Computed values

Task: estimate the GGA-PBEsol result for yttrium nickel borocarbide (I4/mmm, no. 139) (under biaxial strain of -2.4% in the (100) plane).
Answer: density of states within about 0.2 eV of the Fermi level 0.423 states/eV per atom, Drude plasma energy (mean over directions) 4.577 eV, resistivity times mean free path, ρλ (mean over directions) 10.98 10⁻¹⁶ Ω m², energy relative to the unstrained cell 11.50 meV/atom and mean in-plane stress, positive in tension -7.944 GPa
Experimentally, unstrained YNi2B2C (I4/mmm) has a plasma energy of 4.25 eV (by reflectance and electron energy loss).

Task: estimate the TASK result for HgTl₂SiSe₄ (I4̄2m, no. 121).
Answer: calculated band gap 1.9 eV

Task: estimate the MACE-MPA-0 (machine-learned potential) result for CdZnGe₂Bi₄ (I4̄, no. 82) (under biaxial strain of -1.5% in the (001) plane).
Answer: lowest optical phonon at the zone centre (negative if imaginary) 16.72 cm⁻¹

Task: estimate the r²SCAN result for CuSc₃O₆ (P1̄, no. 2).
Answer: calculated band gap 1.1 eV

Q: What does HSE give for IrLiS₂ (R3̄m, no. 166)?
A: The calculated smallest direct gap is 2.278 eV.

Task: estimate the CHGNet 0.3.0 (machine-learned potential) result for GaTiSi (Cmcm, no. 63) (uniaxial strain ∥ [010]: +1.6%).
Answer: volume 15 Å³/atom

Task: estimate the r²SCAN result for indium tantalate (Cmmm, no. 65) (uniaxial strain ∥ [100]: +2%).
Answer: lattice constant a 6.901 Å, lattice constant b 6.990 Å, lattice constant c 3.131 Å, density 7.912 g/cm³, mean distance to the nearest neighbour 2.021 Å and shortest distance from Ta to its first shell of neighbours 1.981 Å

Q: What does LDA give for cinnabar mercury telluride?
A: The calculated smallest direct gap is 0.830 eV.
Measurements on HgTe (F-43m) find a band gap of 0.0 eV (300 K).

Q: What does MS0 give for Be4IrTl (F-43m)?
A: The density of states within about 0.2 eV of the Fermi level is 0.183 states/eV per atom.

Task: estimate the r²SCAN result for epsilon1-Cu3Ge (Pmmn) (+1.5% biaxial strain in the (001) plane).
Answer: longest distance from Ge to its first shell of neighbours 2.661 Å and strain normal to the (001) plane -1.662 %

Task: estimate the GGA-PBEsol result for Ga₂AlCa (Cmcm, no. 63).
Answer: formation energy -0.4 eV/atom

Q: What does HSE06+D3(BJ) give for TaPt2Se5Te (Cm)?
A: The formation energy is -0.5 eV/atom.

Task: estimate the BLYP result for Al₃CuTi₂ (Pm, no. 6).
Answer: density of states within about 0.2 eV of the Fermi level 0.548 states/eV per atom

Q: What does SevenNet-l3i5 (machine-learned potential) give for wolframite-type gallium niobate?
A: The formation energy is -2.2 eV/atom.

Q: What does HSE give for α′-Ag3In (Pm-3m) (+0.5% uniaxial strain along [111]) (remark: doubtful: the k-mesh, or the interpolation on it, may be too coarse; without LO-TO splitting)?
A: The highest zone-center phonon is 144 cm-1.

Task: estimate the PET-OMat-S (machine-learned potential) result for SiC (C2/m) (-1.2% uniaxial strain along [100]).
Answer: volume 11 Å³/atom
Measurements on unstrained SiC (R3m) find a volume of 10.36 Å³/atom (diffraction).

Q: What does GGA-PBEsol give for Sc₃Na₂KSe₆ (Cm, no. 8)?
A: The volume is 24 Å³/atom.

Q: What does HSE give for FeAs2 (Pnnm)?
A: The formation energy is 0.0 eV/atom.
As measured, it has a formation enthalpy of -44 kJ/mol (orthorhombic).

Q: What does SCAN0 give for BaSrLaRuO6 (R3) (+3% uniaxial strain along [11-20], other dimensions held) (remark: not the ground state)?
A: The calculated band gap is 3.6 eV.

Task: estimate the PET-OMat-S (machine-learned potential) result for CuPdZrMg (F4̄3m, no. 216).
Answer: lowest optical phonon at the zone centre (negative if imaginary) 84.44 cm⁻¹

Task: estimate the HSE result for Sr₆S₅Se (C2/m, no. 12) ((001) biaxial strain, ε_∥ = +2.25%, ε_⊥ = 0) (remark: without LO-TO splitting).
Answer: highest zone-center phonon 226 cm-1

Task: estimate the SCAN result for Pd₃Hf (Pm3̄m, no. 221).
Answer: density of states within about 0.2 eV of the Fermi level 0.156 states/eV per atom and mean Fermi velocity 4.011 10⁵ m/s

Q: What does r²SCAN+D3(BJ) give for 2H-tungsten diselenide (under 0.5 GPa)?
A: The change in volume is -1.122 %.

Q: What does HSE give for Mg2CdNd (Fm-3m)?
A: The volume is 26 Å³/atom.